We ran EAM (force field) on Ta3Mo (P4/mmm) ((001) biaxial strain, ε = -2.25%) (remark: without LO-TO splitting) and found that its highest zone-center phonon is 206 cm⁻¹.

We ran SevenNet-l3i5 (machine-learned potential) on In2ScAlO6 (P4/mmm) and found that its volume is 12 Å³ per atom.

We ran PBEsol on MgHgCu3S5 (R3m) and found that its density is 4.952 g/cm³, its mean distance to the nearest neighbour is 2.276 Å, its lattice constant a is 3.759 Å, its lattice constant c is 47.33 Å and its mean distance from the Cu site to its 4 nearest neighbours is 2.255 Å.

We ran TPSS on WMo3N4 (P-3m1) (-2% biaxial strain in the (0001) plane) and found that its density of states within about 0.2 eV of the Fermi level is 0.362 states/eV per atom.

We ran PBE on CaSrTi2O6 (P4mm) and found that its volume is 12 Å³ per atom.

We ran HSE06@PBE on wurtzite CdTe (P6_3mc) ((0001) biaxial strain, ε = -3%) and found that its theoretical band gap is 1.3 eV. Experimentally, CdTe (P63mc) has a band gap of 1.47 eV (film, UV-Vis absorption).

When Cd4TeSe3 (P-43m) (on the lattice of Hg4TeSe3) is calculated with PBEsol+D3, the shear modulus (Hill average) is 11.95 GPa, the Young's modulus (Hill average) is 33.20 GPa, the elastic constant C11 is 60.40 GPa, the elastic constant C12 is 45.08 GPa and the elastic constant C44 is 16.08 GPa.

We ran LDA on ThSbTe (P4/nmm) (+2% biaxial strain in the (100) plane) and found that its theoretical band gap is 0.0 eV.

We ran PBE+D3(BJ) on WMoS3Te (P3m1) and found that its volume is 19 Å³ per atom.

We ran r2SCAN on β-Fe2PO5 (I41/amd) (-1% uniaxial strain along [110]) and found that its theoretical band gap is 0.0 eV.

We ran GFN1-xTB (tight binding) on h-BN and found that its elastic constant C44 is 0.71 GPa. In experiments on it, the C44 is 7.7 GPa (hexagonal layered, inelastic x-ray scattering).

When TaPt2Se6 (C2/m) is calculated with r2SCAN+D3(BJ), the formation energy is -0.5 eV per atom.

We ran PBE+D3(BJ) on MgSnO2 (Pm) (pressure: 5 GPa) and found that its lattice constant a is 4.749 Å, its lattice constant b is 3.366 Å, its lattice constant c is 10.79 Å, its density is 5.063 g/cm³, its mean distance to the nearest neighbour is 2.021 Å and its shortest distance from O to its first shell of neighbours is 1.958 Å.

We ran PBE on InBP2 (P3m1) and found that its lowest optical phonon at the zone centre (negative if imaginary) is 79.48 cm⁻¹.

We ran PBE on SiGe3 (P3m1) (+2% biaxial strain in the (0001) plane) and found that its energy relative to the unstrained cell is 9.027 meV/atom and its mean in-plane stress, positive in tension is 3.023 GPa.

When zincblende BeSe is calculated with r2SCAN+D4, the Poisson's ratio (Hill average) is 0.216, the longitudinal speed of sound in a polycrystal is 6.075 km/s, the transverse speed of sound in a polycrystal is 3.655 km/s and the elastic Debye temperature is 467.4 K.